Calculated properties

Q: What does PBEsol give for Cs2ThBr5I (space group I4mm, #107) (remark: without LO-TO splitting)?
A: The top zone-centre optical mode is 189 cm^-1.

Q: What does HSEsol give for CrB-type NiB (remark: without LO-TO splitting)?
A: The top zone-centre optical mode is 802 cm^-1.

Task: estimate the vdW-DF2 result for Mg2HgGe (space group Fm-3m, #225) (remark: without LO-TO splitting).
Answer: top zone-centre optical mode 147 cm^-1

Task: estimate the PBEsol result for PtBiTe (space group Pmn21) (+2.4% uniaxial strain along [001], other dimensions held) (remark: without LO-TO splitting).
Answer: top zone-centre optical mode 153 cm^-1

Q: What does PET-OMAD-S (machine-learned potential) give for AgCu2AsTe4 (space group I-42m, #121) (remark: without LO-TO splitting)?
A: The top zone-centre optical mode is 197 cm^-1.

Q: What does PET-OMAD-S (machine-learned potential) give for BiTe (space group Fm-3m, #225) (remark: without LO-TO splitting)?
A: The top zone-centre optical mode is 108 cm^-1.
Measurements on BiTe (P-3m1) find a highest zone-centre phonon of 128 cm⁻¹ (film, Raman at room temperature).

Q: What does HSE06 give for Ca2VN3 (space group C2/c, #15) (remark: without LO-TO splitting)?
A: The top zone-centre optical mode is 811 cm^-1.

Q: What does PBEsol give for SrMg2AsBi (space group P3m1) (on the lattice of CaMg2AsBi) (remark: without LO-TO splitting)?
A: The top zone-centre optical mode is 272 cm^-1.

Task: estimate the r2SCAN result for Pb5S2Se2Te (space group R3m, #160) (uniaxially strained by +2% along [0001], zero transverse strain) (remark: without LO-TO splitting).
Answer: top zone-centre optical mode 217 cm^-1

Q: What does rev-vdW-DF2 give for Sn3Ge8Pb (space group P3m1, #156) (-2.25% (11-20) biaxial strain) (remark: without LO-TO splitting)?
A: The top zone-centre optical mode is 247 cm^-1.

Q: What does r2SCAN give for HfZr3Pd8 (space group Immm, #71) (remark: without LO-TO splitting)?
A: The top zone-centre optical mode is 194 cm^-1.

Task: estimate the r2SCAN result for SrAu2O2 (space group I41/amd, #141) (remark: without LO-TO splitting).
Answer: top zone-centre optical mode 551 cm^-1